Simulation summary

Calculations on tetragonal Pt2 Y3 Zn1 (space group P4/mmm) with r²SCAN yield a calculated band gap of 0.00 eV.
With LDA, we obtain for hexagonal As1 Li1 Sr1 (space group P-6m2) a calculated band gap of 0.59 eV.
With HSE, we obtain for tetragonal Br2 F2 Rb1 Sc1 (space group P4/mmm) a calculated band gap of 5.06 eV.
Calculations on Nb3Au (space group Pm-3n) (-0.5% biaxial strain in the (110) plane) with r²SCAN yield a calculated band gap of 0.00 eV. In the lab, unstrained Nb3Au (Pm-3n) shows a band gap of 0 eV (a metal, no gap).
With vdW-DF-C09, we obtain for triclinic Nb1 Ni1 O6 V1 (space group P1) a calculated band gap of 0.39 eV.
With r²SCAN, we obtain for tetragonal Al2 Ni3 Pd1 Ti2 (space group P-4m2) (sheared by +3% between the [001] and [100] axes) a calculated band gap of 0.00 eV.
With GW (G0W0 from r2SCAN), we obtain for rhombohedral Cd5 S1 Se3 Te1 (space group R3m) a calculated band gap of 0.92 eV.
With DD-RSH-CAM, we obtain for orthorhombic hafnium germanate (space group P21212) a calculated band gap of 6.29 eV.